Computed values

C$_6$H$_{12}$O$_2$ (space group No. 2) / HSE06+D3(BJ) / theoretical lowest direct bandgap 7.287 eV
Ag$_3$AsO$_4$ (space group No. 161) / CAM-B3LYP / theoretical lowest direct bandgap 4.632 eV [measured: Ag3AsO4 (P-43n): optical gap 1.55 eV (from a Tauc plot for direct transitions, at an unstated temperature, by diffuse reflectance, on a powder)]
Ag$_3$C$_4$CuN$_4$S$_4$ (space group No. 1) / sX-LDA / theoretical lowest direct bandgap 3.864 eV
Br$_5$Cs$_2$HfI (space group No. 107), +1% biaxial strain in the (110) plane / sX-LDA / theoretical lowest direct bandgap 3.345 eV
HfRe$_2$S$_3$Se$_2$Te (space group No. 8), -1.6% biaxial strain in the (001) plane / PBE0 (remark: doubtful: the step to a band edge, which was taken from another method's bands, may not hold here) / theoretical lowest direct bandgap 2.124 eV
C$_6$H$_{14}$N$_4$O$_6$ (space group No. 14), +4.5% biaxial strain in the (100) plane, other dimensions held / r²SCANh / theoretical lowest direct bandgap 4.511 eV
C$_{22}$H$_{12}$N$_2$O$_2$S (space group No. 2) / HSE06+D3(BJ) / theoretical lowest direct bandgap 1.559 eV
MgN$_4$Sc$_2$Sn (space group No. 25) / r²SCAN0 / theoretical lowest direct bandgap 2.805 eV
LiBi4Nb3O14 (space group C2/c), +1.5% shear strain between [001] and [010] / HSE06 / theoretical lowest direct bandgap 4.207 eV / reciprocal of the direction-averaged inverse hole effective mass 1.169 m_0 / strain-induced change in total energy 0.494 meV atom⁻¹ / τ 0.785 GPa [measured: unstrained LiBi4Nb3O14 (C2/c): band gap 3.0 eV (UV-visible spectra)]
Cu$_2$MoTe$_4$ (space group No. 121) / M05-2X / theoretical lowest direct bandgap 2.964 eV
BiO$_3$Sc (space group No. 164) / HSE06 / theoretical lowest direct bandgap 2.998 eV
C$_3$N$_6$Y$_2$ (space group No. 12), +2.4% biaxial strain in the (001) plane / HSE06 / theoretical lowest direct bandgap 3.844 eV
Al2PbZrO6 (space group R3) / HSE06 / theoretical lowest direct bandgap 4.727 eV / median of the energy distribution of optical transitions 9.171 eV
ordered Cd$_{0.4}$Hg$_{0.4}$Zn$_{0.2}$Se$_{0.6}$S$_{0.4}$ (space group No. 8), -1% biaxial strain in the (100) plane / GW (G0W0 from r²SCAN) / theoretical lowest direct bandgap 0.857 eV
CdS (space group No. 160), at 6 GPa / PBEsol / theoretical lowest direct bandgap 1.228 eV [measured: CdS (hexagonal, P63mc) at ambient pressure: band gap 2.42 eV]
BrHSeZr (space group No. 160) / HSE06+D3(BJ) / theoretical lowest direct bandgap 2.745 eV
MgCdHg2S4 (space group P3m1), on the lattice of MgCdHg2Se4 / r2SCAN / theoretical lowest direct bandgap 0.330 eV
Cd$_2$Pb$_2$Se$_5$Sn (space group No. 2), at 3 GPa / HSE12s / theoretical lowest direct bandgap 1.349 eV
CuInO$_3$SSr$_2$ (space group No. 129) / vdW-DF-cx / theoretical lowest direct bandgap 0.682 eV [measured: band gap 2.29 eV (powder, diffuse reflectance)]
ordered Mg$_{0.5}$Zn$_{0.5}$SnO$_2$ (space group No. 44) / HSE06+D3 / theoretical lowest direct bandgap 2.684 eV
Au$_2$O$_4$PTl (space group No. 121), on the lattice of KAu2PO4 / r2SCAN / theoretical lowest direct bandgap 1.091 eV
Cl$_4$HgK$_2$ (space group No. 12) / HSE06 / theoretical lowest direct bandgap 4.253 eV
C6H4N2O4 (space group P21/c) / HISS / theoretical lowest direct bandgap 3.590 eV / median of the energy distribution of optical transitions 7.129 eV
beta-OPb, +1.2% biaxial strain in the (100) plane / MGGAC / theoretical lowest direct bandgap 2.758 eV [measured: unstrained OPb (P4/nmm): smallest direct gap 2.84 eV (300 K, optical absorption)]
C$_{10}$H$_{14}$MgN$_4$O$_8$ (space group No. 2) / Hartree-Fock / theoretical lowest direct bandgap 11.90 eV
La6BiSbSe6 (space group Cm) / HSE06 / theoretical lowest direct bandgap 1.526 eV
O$_8$Pb$_6$Si (space group No. 216) / PBEsol / theoretical lowest direct bandgap 2.311 eV
C4H5NO4S (space group P-1) / HISS / theoretical lowest direct bandgap 5.467 eV
ordered In$_{0.2}$Ga$_{0.8}$As$_{0.8}$Sb$_{0.2}$ (space group No. 8) / HSE06 / theoretical lowest direct bandgap 0.750 eV
AlKSTe (space group No. 24), on the lattice of AgAlSTe / r2SCAN / theoretical lowest direct bandgap 2.782 eV
O$_6$Si$_2$Sn (space group No. 5), on the lattice of Si2GeO6 / PBEsol / theoretical lowest direct bandgap 3.441 eV
InS$_6$Y$_3$ (space group No. 36), -2.25% uniaxial strain along [100], other dimensions held / Hartree-Fock / theoretical lowest direct bandgap 9.507 eV